Computed values

- WMoSe4 [P-3m1], +4.5% biaxial strain in the (0001) plane, other dimensions held: PBE+D3(BJ) computed VBM–CBM gap 0.44 eV [experiment: Mo0.5W0.5Se2 (monolayer, P63/mmc): optical gap 1.63 eV (monolayer, 12 K, photoluminescence)]
- KS3Ta [R3m, No. 160], 2 GPa: PBEsol computed VBM–CBM gap 0.00 eV
- Mo2W [Fmmm, No. 69]: AM05 computed VBM–CBM gap 0.00 eV
- vacancy-ordered double perovskite cesium hexachlorostannate(IV) [Fm-3m, No. 225]: LDA computed VBM–CBM gap 2.32 eV [experiment: band gap 3.9 eV (vacancy-ordered double perovskite)]